## CuNiGe₃O₈ (Cm)
PBEsol+U results
highest spin magnetic moment among all atomic sites: 1.776 μB

## Ca₂ZrMnO₆ (Fm-3m), at the lattice parameters of Sr₂ZrMnO₆
PBEsol+U results
highest spin magnetic moment among all atomic sites: 2.971 μB

## CaMnSi2O6 (R-3), -3% uniaxial strain along [11-20]
PBEsol+SOC results
highest spin magnetic moment among all atomic sites: 4.498 μB
magnitude of the largest atomic orbital magnetic moment: 0.000 μB

## CsErS₂ (R-3m), -1.2% equibiaxial strain in (0001)
r²SCAN0 results
highest spin magnetic moment among all atomic sites: 2.956 μB

## CeZrPd2Sb2 (C2/m), -3% uniaxial strain along [11-20]
r2SCAN meta-GGA results
highest spin magnetic moment among all atomic sites: 0.975 μB

## EuCuSF (P4/nmm)
PBEsol+SOC results
highest spin magnetic moment among all atomic sites: 6.579 μB
magnitude of the largest atomic orbital magnetic moment: 0.120 μB

## GdTaO4 (P2/c)
TASK results
highest spin magnetic moment among all atomic sites: 6.748 μB

## CaFeOTe (P2₁/m), at the lattice parameters of CaFeOSe
HSE06 hybrid DFT results
remark: doubtful: differences from other cells or methods may come from unequal k-meshes, smearings or other settings
highest spin magnetic moment among all atomic sites: 3.320 μB

## RuBr₃ (C2/m)
rVV10 results
highest spin magnetic moment among all atomic sites: 0.750 μB
lab value: RuBr3 (BiI3-type honeycomb, R-3): ordered moment 0.74 μB (for Ru, 3 K, neutron powder diffraction)

## HfVI₆ (C2/m)
mBEEF results
highest spin magnetic moment among all atomic sites: 2.565 μB

## ZrVO₄ (Pc)
r²SCAN+rVV10 results
highest spin magnetic moment among all atomic sites: 0.840 μB

## CaMoAsO₆ (P312)
HSE06 hybrid DFT results
highest spin magnetic moment among all atomic sites: 0.605 μB